Calculated properties

DFT-PBEsol predicts that AgC2N3 [Pnma] (+1.5% biaxial strain in the (001) plane) has a hole mass (harmonic mean over directions) of 1.159 m_e, an energy relative to the unstrained cell of 0.141 meV/atom and a mean in-plane stress, positive in tension of 0.196 GPa. HSE06+D3(BJ) gives Bi₂SbGaS₆ [R3m, No. 160] (at p = 6 GPa) (remark: doubtful: the gap is so narrow that the bands may be inverted) a hole mass (harmonic mean over directions) of 0.203 m_e. mBJ gives IrAsTe [Pca2₁, No. 29] (-2.25% uniaxial deformation along [010], cell otherwise fixed) (remark: doubtful) a hole mass (harmonic mean over directions) of 0.346 m_e. HISS+SOC gives C₆H₁₂N₂O₄Sn [C2/c, No. 15] (remark: doubtful) a hole mass (harmonic mean over directions) of 6.256 m_e. r²SCAN+rVV10 gives NiSeO₃ (nickel(II) selenite) [Pnma, No. 62] (-4.5% isotropic strain within the (001) plane) (remark: not the ground state) a hole mass (harmonic mean over directions) of 1.768 m_e and a largest spin moment on one atom of 1.694 μB. Experiment gives unstrained NiSeO3 (Pnma) an ordered moment of 2.11 μB (for Ni, 2.3 K, neutron powder diffraction). HLE16 gives SnC₂N₂Se₂ [P1̄, No. 2] (using the SnC₂N₂S₂ cell parameters) (remark: doubtful) a hole mass (harmonic mean over directions) of 0.785 m_e. LAK gives Sn₃O₄ (tritin tetraoxide) [P2₁/c, No. 14] a hole mass (harmonic mean over directions) of 2.211 m_e. TASK predicts that Li₆UO₆ (hexalithium uranate) [R3̄m, No. 166] (+1% isotropic strain within the (0001) plane) (remark: doubtful) has a hole mass (harmonic mean over directions) of 2.482 m_e. DFT-r2SCAN gives Cd₅HgSTe₅ [Pmm2, No. 25] a hole mass (harmonic mean over directions) of 0.183 m_e. DFT-r2SCAN gives SrAl₂S₄ (strontium thioaluminate) [I422, No. 97] a hole mass (harmonic mean over directions) of 1.381 m_e. HSE06+D3(BJ) predicts that C₁₃H₁₀N₄O₅ [C2, No. 5] (at p = 1 GPa) (remark: doubtful) has a hole mass (harmonic mean over directions) of 2.812 m_e. HSE06+D3 gives C7Cl5N [Pc] (remark: doubtful) a hole mass (harmonic mean over directions) of 3.233 m_e. r²SCAN+D3(BJ)-ATM gives C10Br8N2 [P21/c] (at 3 GPa) (remark: doubtful) a hole mass (harmonic mean over directions) of 2.475 m_e. rVV10 gives Si₂H₄O₂SSe [Pc, No. 7] (at p = 2 GPa) a hole mass (harmonic mean over directions) of 3.469 m_e. mTASK predicts that AlB4N5 [Imm2] (remark: doubtful) has a hole mass (harmonic mean over directions) of 0.661 m_e. DFT-PBEsol predicts that Y2Si2O7 [P21/m] (-1% biaxial strain in the (010) plane) (remark: doubtful) has a hole mass (harmonic mean over directions) of 3.937 m_e. DFT-PBEsol gives LaHO₂ [P2₁/m, No. 11] a hole mass (harmonic mean over directions) of 2.945 m_e. DFT (LDA) gives CH₇P₇O₄ [Pc, No. 7] (at p = 3 GPa) (remark: doubtful) a hole mass (harmonic mean over directions) of 1.165 m_e. r²SCAN+rVV10 gives PbSnO₃ (lead metastannate) [Pm3̄m, No. 221] (using the PbTiO₃ cell parameters) a hole mass (harmonic mean over directions) of 0.649 m_e. r²SCAN+D3(BJ) gives H2GaCl5 [P1] (remark: doubtful) a hole mass (harmonic mean over directions) of 2.358 m_e. DFT-r2SCAN gives ZnB₂O₄ (zinc metaborate) [I4/m, No. 87] a hole mass (harmonic mean over directions) of 2.004 m_e. DFT-PBEsol predicts that MgZnPbCrO6 [R3] has a hole mass (harmonic mean over directions) of 1.254 m_e. SCAN predicts that FrLiHgSe₂ [I4̄m2, No. 119] has a hole mass (harmonic mean over directions) of 0.393 m_e. DFT-PBEsol predicts that 6H-Ba₃SrTa₂O₉ (+2.4% isotropic strain within the (0001) plane) has a hole mass (harmonic mean over directions) of 4.111 m_e, an energy relative to the unstrained cell of 8.969 meV/atom and a mean in-plane stress, positive in tension of 3.712 GPa.